First-principles data

According to SevenNet-l3i5 (machine-learned potential), ε-FeSi has a mean atomic volume of 11.0 Å³ per atom.
At the PET-OMat-S (machine-learned potential) level, Ba2SnTiO6 (space group P4/mmm) (+4.5% biaxial strain in the (001) plane) shows a mean atomic volume of 14.8 Å³ per atom.
At the GGA-PBEsol level, As1 Co1 Mn1 (space group P4/nmm) (+2% biaxial strain in the (001) plane) shows a mean atomic volume of 13.0 Å³ per atom.
According to vdW-DF-cx, SnO2 (space group P42/nmc) has a mean atomic volume of 11.8 Å³ per atom. In experiments on SnO2 (P42/mnm), the volume is 11.91 Å³/atom (diffraction).
According to GGA-PBEsol, CuBiO2 (space group Immm) has a mean atomic volume of 16.3 Å³ per atom.
At the PET-OMAD-S (machine-learned potential) level, ordered Sb0.5P1.5In (space group P-6m2) shows a mean atomic volume of 21.1 Å³ per atom.
At the SevenNet-0 (machine-learned potential) level, Co3 Ni5 Sn4 V4 (space group P-43m) shows a mean atomic volume of 13.8 Å³ per atom.
At the r²SCAN level, TaNbN2 (space group Pm) (-2% uniaxial strain along [100]) shows a mean atomic volume of 11.3 Å³ per atom.
At the LDA level, Nb1 Ni1 Si1 (space group F-43m) (-2.25% biaxial strain in the (111) plane) shows a mean atomic volume of 14.1 Å³ per atom.
According to GGA-PBEsol, Ni5 Pt2 (space group R-3m) (spins ferromagnetic) has a mean atomic volume of 12.0 Å³ per atom.
According to GGA-PBEsol, K2CuSbCl6 (space group Fm-3m) has a mean atomic volume of 26.1 Å³ per atom.
According to MACE-MPA-0 (machine-learned potential), Fe4CoPd2Ni (space group R3m) has a mean atomic volume of 13.0 Å³ per atom.
According to r²SCAN, cubic diamond (C) (+3% biaxial strain in the (110) plane) has a mean atomic volume of 6.0 Å³ per atom. Experiment gives unstrained C (Fd-3m) a volume of 5.67 Å³/atom (323 K, diffraction).
At the PET-OMat-S (machine-learned potential) level, Co1 Ni1 Pt1 (space group P3m1) shows a mean atomic volume of 12.8 Å³ per atom.
According to MACE-MPA-0 (machine-learned potential), Bi1 Fe1 Mo1 P1 (space group P3m1) has a mean atomic volume of 16.7 Å³ per atom.
At the BLYP level, rock-salt HfN (space group Fm-3m) shows a mean atomic volume of 12.1 Å³ per atom. Experiment gives HfN (Fm-3m) a volume of 11.53 Å³/atom (diffraction).